First-principles data

| compound | symmetry | case | theory | volume [Å^3/atom] | measured |
|---|---|---|---|---|---|
| orthorhombic BiRu3Sb5 | No. 31 | - | r²SCAN+rVV10 | 21.7 | - |
| tetragonal Th3CeC4 | No. 123 | - | r²SCAN+rVV10 | 18.7 | - |
| SnSb2O6(OH)2 | C2/m | - | r²SCAN+rVV10 | 10.6 | - |
| triclinic Pm31CaN31S | No. 2 | - | r2SCAN | 16.8 | - |
| monoclinic Zn4Au3Pt5 | No. 10 | - | r2SCAN | 15.2 | - |
| trigonal Th2Y5Ce2NaN10 | No. 156 | - | r2SCAN | 15.7 | - |
| cubic Be2Fe | No. 227 | - | r2SCAN | 8.7 | Be2Fe (P63/mmc): volume = 8.84 Å³/atom (diffraction) |
| WFeSi | Pnma | - | r2SCAN | 12.9 | - |
| hexagonal HeHf18 | No. 187 | no spin | r2SCAN | 21.5 | - |
| hexagonal Mg2Li11N5 | No. 194 | - | r2SCAN | 9.1 | - |
| rhombohedral Ge2As2Te5 | No. 160 | - | rev-vdW-DF2 | 28.3 | - |
| orthorhombic Mg23SrO24 | No. 69 | - | HSE06 | 9.6 | - |